Simulation summary

[r2SCAN] AuY₂Mg(110) slab (space group P4/mmm, No. 123), 7.8-Å-thick slab: calculated E_gap = 0.00 eV
[HSE06] Ga₃InP₃Sb(11-20) slab (space group P3m1, No. 156), 10.1-Å-thick slab: calculated E_gap = 1.54 eV
[MS0] RbInPo (space group Cmcm), (001) surface, 8.3 Å film: calculated E_gap = 0.77 eV
[HISS] LaPtGe2 (space group Cmcm), (001) surface, 6.6 Å film: calculated E_gap = 0.00 eV
[LDA] ordered Sr₃In₀.₅Al₀.₅ (space group I4/mmm, No. 139): calculated E_gap = 0.00 eV
[TASK] InPd₂Zr, (110)-oriented slab, thickness ≈ 7 Å: calculated E_gap = 0.00 eV
[LDA] FrLuS2 (space group R-3m): calculated E_gap = 1.82 eV
[TASK] Mo3Te2Se4 (space group Cm): calculated E_gap = 1.09 eV
[LDA] TiSTe (space group R-3m, No. 166), atomically thin sheet, 3-layer-thick film: calculated E_gap = 0.00 eV
[HSE06] Y3Sc2AlN6 (space group C2/m), (010) surface, 14.7 Å film: calculated E_gap = 1.29 eV
[r2SCAN] SnPb₃Se₄(110) slab (space group P4/mmm, No. 123), 15.1-Å-thick slab: calculated E_gap = 0.54 eV
[HSE12s+SOC] CsRbHg2 (space group P-1): calculated E_gap = 0.00 eV
[r2SCAN] Cu₂LaSrSb₂(11-20) slab (space group P-3m1, No. 164), 8.8-Å-thick slab: calculated E_gap = 0.00 eV
[r²SCAN+rVV10] CrLaS₃ (space group Pnma, No. 62): calculated E_gap = 0.31 eV
[r2SCAN] BiPdCuSe₃(001) slab (space group P2₁2₁2₁, No. 19), 20.0-Å-thick slab: calculated E_gap = 0.68 eV
[OFR2] fcc RuH(110) slab, 7.0-Å-thick slab: calculated E_gap = 0.00 eV
[PBEsol] ordered Hg₀.₅Zn₀.₅S, (11-20)-oriented slab, around 8 Å in thickness, indices relative to the ordered structure's axes, outermost S exchanged for Te: calculated E_gap = 1.45 eV
[SCAN+rVV10] TaHf₂S₄Se₂ (space group C2/m, No. 12), atomically thin sheet, 3-layer-thick film: calculated E_gap = 0.00 eV
[SG4] Ni₄Zr₃Si₂Ge₂ (space group Cm, No. 8): calculated E_gap = 0.00 eV
[PBEsol] InAg₂Ca, (10-10)-oriented slab, roughly 8 angstroms thick, using the ordered phase's crystallographic axes: calculated E_gap = 0.00 eV
[LDA] Zr₃C₂(11-20) slab (space group R-3m, No. 166), 8.3-Å-thick slab: calculated E_gap = 0.00 eV
[r2SCAN] InCu₂Zr(110) slab (space group Fm-3m, No. 225), 6.7-Å-thick slab: calculated E_gap = 0.00 eV
[vdW-DF2] W₂C₃ (space group Imm2, No. 44): calculated E_gap = 0.00 eV
[r2SCAN] MgPd3Au3 (space group P63/m): calculated E_gap = 0.00 eV
[MGGAC] AlCuNi₂(100) slab (space group I-4m2, No. 119), 5.3-Å-thick slab: calculated E_gap = 0.00 eV
[HSE12s] NbTa₄Ti₂(010) slab (space group P-1, No. 2), 18.3-Å-thick slab: calculated E_gap = 0.00 eV
[r2SCAN] PtCaAs(11-20) slab (space group P-6m2, No. 187), 6.3-Å-thick slab: calculated E_gap = 0.00 eV; vs experiment: bulk PtCaAs (I41md): band gap 0 eV (a metal, no gap)
[SG4] Y2Sc2Sb3Te (space group Cmmm): calculated E_gap = 0.00 eV
[HISS] Ru4Co, (0001) film, about 11 Å thick ({111} on the underlying cubic axes), with Ir for the outermost Ru: calculated E_gap = 0.00 eV
[HSE06] Ba4PtAg2 (space group C2/m), (110) surface, 9.0 Å film: calculated E_gap = 0.00 eV
[HSEsol] Ag₄Pd₃(100) slab (space group Immm, No. 71), 5.6-Å-thick slab: calculated E_gap = 0.00 eV
[r2SCAN] Sn₄Au₂Cu (space group P-1, No. 2): calculated E_gap = 0.00 eV